At the GGA-PBEsol level, zinc(II) oxide (R3m, No. 160) (uniaxial strain ∥ [0001]: +4.5%) shows a V/N of 12 Å³ per atom. Experimentally, unstrained ZnO (P63mc) has a volume of 11.90 Å³/atom (293 K, diffraction).

At the rigid-ion Morse (force field) level, CaZnO2 (Cmcm) (remark: without LO-TO splitting) shows a highest optical phonon frequency at Γ of 763 cm-1.

According to r²SCAN, CuGa2S3Br (Cm) (remark: doubtful) has a harmonic mean of the directional hole effective masses of 1.105 m0.

At the SOGGA level, rhombohedral Hg5SSeTe3 (No. 160) (uniaxially strained by +2% along [0001]) shows a lowest Γ-point phonon frequency excluding acoustic modes (imaginary reported as negative) of 15.74 cm-1.

According to GGA-PBEsol, Pd<sub>2</sub>SO (Fmmm, No. 69) has a V/N of 15 Å³ per atom.

According to r²SCAN, CaPt3ZnAl (P2/m) has a V/N of 18 Å³ per atom.

At the r²SCAN level, FrKF<sub>2</sub> (R-3m, No. 166) (remark: doubtful) shows a harmonic mean of the directional hole effective masses of 3.348 m0.

According to LDA, Cd<sub>2</sub>GeSiAs<sub>4</sub> (I-4, No. 82) (remark: doubtful: the gap is so narrow that the bands may be inverted) has an electron effective mass of 0.02 m0.